Formula  Symmetry  Case  experiment  Functional  Remark  Result
tetragonal In₂Cu₂Sn₃  #139  -  -  HSE06  -  calculated E_gap 0.00 eV
orthorhombic TiPtCoCu  #47  -  -  MACE-MPA-0 (machine-learned potential)  -  formation enthalpy -0.47 eV atom⁻¹
rhombohedral HgZnO₂  #166  -  -  optB88-vdW  doubtful  hole effective mass m_h* harmonically averaged over directions 1.260 mₑ
monoclinic GeBiSbSe₄  #8  -  -  sX-LDA  doubtful: it includes the strain energy of another functional's geometry  total energy with respect to the Pm configuration with 67% unlike-atom pairs 3.259 meV/atom
orthorhombic HgAs₂  #33  -  -  PBEsol  without LO-TO splitting  highest phonon wavenumber at q = 0 (without LO–TO splitting) 258 cm-1
Mo2S2SeTe  -  sheet, +2.4% biaxial strain in its plane  -  HSE12s  -  calculated E_gap 1.46 eV
trigonal Ga₅AlN₃As₃  #156  with the lattice vectors of In₅AlN₃As₃  -  HSE06  -  calculated E_gap 0.00 eV
orthorhombic UBC  #63  +1.6% (001) biaxial strain  -  HSE06  -  calculated E_gap 0.00 eV
SbInO3  Pnma  -  -  HSE06  -  longest Sb–neighbour distance in the first coordination sphere 2.043 angstrom
tetragonal Y₄CGe₂  #139  -  -  PBEsol  -  c33 174.0 GPa; c44 39.49 GPa; Hill-averaged Poisson ratio 0.228; polycrystalline P-wave velocity 5.369 km s⁻¹; polycrystalline shear wave velocity 3.186 km s⁻¹; θ_D^el 368.8 K
rhombohedral LaGaO₃  #167  under +5.4% shear between [0001] and [11̄00]  unstrained LaGaO3 (orthorhombic perovskite, Pnma): band gap 4.4 eV  r2SCAN  -  calculated E_gap 4.15 eV
tetragonal ScAsS₄  #82  -  -  PBEsol  -  hole effective mass m_h* harmonically averaged over directions 1.032 mₑ
orthorhombic CaRuCuSi₂  #22  I4̄m2-type ordering  -  HSE06  -  DOS near E_F (about ±0.4 eV) 0.429 states/eV per atom
ilmenite-type CuVO₃  #148  +3% [0001] uniaxial strain  -  r2SCANh  -  calculated E_gap 1.27 eV
tetragonal Pb₄MgSe₂Te₃  #107  -  -  PBEsol  -  frequency of the lowest Γ-point optical mode (negative values denote imaginary frequencies) 13.79 cm-1
D019 Fe₃Ga  -  +2% [0001] uniaxial strain  unstrained Fe3Ga (Pm-3m): volume 12.67 Å³/atom (diffraction)  LDA  -  average volume per atom 11.2 Å³ per atom
tetragonal Pt₃AgCd₂  #123  with the lattice vectors of Pt₃AgZn₂  -  r2SCAN  -  mean nearest-neighbour distance 2.717 angstrom; mean Cd-site bond distance (CN = 12) 2.771 angstrom
rhombohedral YAgSe₂  #166  -  -  SevenNet-0 (machine-learned potential)  -  B_0 58 GPa
tetragonal Zr₅FeZn₄  #123  -  -  PBEsol  -  G_VRH 36.79 GPa; VRH Young's modulus 100.4 GPa; c11 169.2 GPa; c12 100.6 GPa; c13 104.4 GPa; c33 153.3 GPa
tetragonal Ag₂AlBO₄  #82  -  -  SevenNet-l3i5 (machine-learned potential)  -  B_0 147 GPa
GaAs5  Cc  at 6 GPa  -  PBEsol+D3(BJ)  -  DOS near E_F (about ±0.4 eV) 0.310 states/eV per atom
monoclinic BaSrZr₂As₄O₁₆  #12  -  -  revPBE0  -  calculated E_gap 6.32 eV
rhombohedral InGa₄Al₂N₇  #160  -  -  PBEsol  -  electron band mass 0.19 mₑ
Hf5C4Se  R-3m  -  -  SevenNet-0 (machine-learned potential)  -  B_0 210 GPa